DFT results

When MgZnSe2 in P3m1 (-1.6% biaxial strain in the (0001) plane) is calculated with vdW-DF-cx (remark: without LO-TO splitting), the maximum zone-center phonon frequency (no LO-TO splitting) is 302 cm-1.
When zirconium molybdate in #164 ((0001) biaxial strain, ε = +1.5%) is calculated with PBE+D3(BJ), the strain energy is 2.645 meV/atom and the average of the two in-plane principal stresses (tension taken as positive) is 1.502 GPa.
Measurements on Ga2O3 (C2/m) find a = 4.982, c = 13.433 Å (298 K, on the paper's own axes). Measurements on unstrained Ga2O3 (β, C2/m) find a density of 5.95 g/cm³. When beta-gallium oxide in #12 (+2% axial strain in the [010] direction) is calculated with GGA-PBE, the a is 12.33 Å, the b-axis length is 3.149 Å, the unit cell dimension c is 5.888 Å, the density is 5.607 g cm⁻³, the nearest-neighbor distance averaged over all atoms is 1.891 Å and the shortest center-to-vertex distance in the O coordination polyhedron is 1.860 Å.
When AuGaO2 in #99 is calculated with SCAN, the theoretical bandgap is 0.00 eV.
We ran LDA on L12 Ni3Ge in #221 and found that its lowest zone-centre optic mode frequency (negative when imaginary) is 178.1 cm-1.
As measured, LaAlO3 (Pm-3m) has a volume of 11.11 Å³/atom (diffraction). When cubic lanthanum aluminate in #221 is calculated with PET-OMat-S (machine-learned potential), the average volume per atom is 11.1 Å^3/atom.
In the lab, Sb (R-3m) shows a volume of 30.14 Å³/atom (diffraction). We ran GGA-PBEsol on A7 antimony and found that its average volume per atom is 29.9 Å^3/atom.
We ran GGA-PBEsol on InAl7N8 in #156 (ε_biax = +2% in the (10-10) plane, all other strains zero) and found that its direction-averaged hole mass mh (harmonic mean) is 0.757 m_e and its average of the two in-plane principal stresses (tension taken as positive) is 8.405 GPa.